First-principles data

delta-AuSn by DFT-r2SCAN -> cell volume per atom 23 Å3/atom [lab value: volume 22.35 Å³/atom (diffraction)]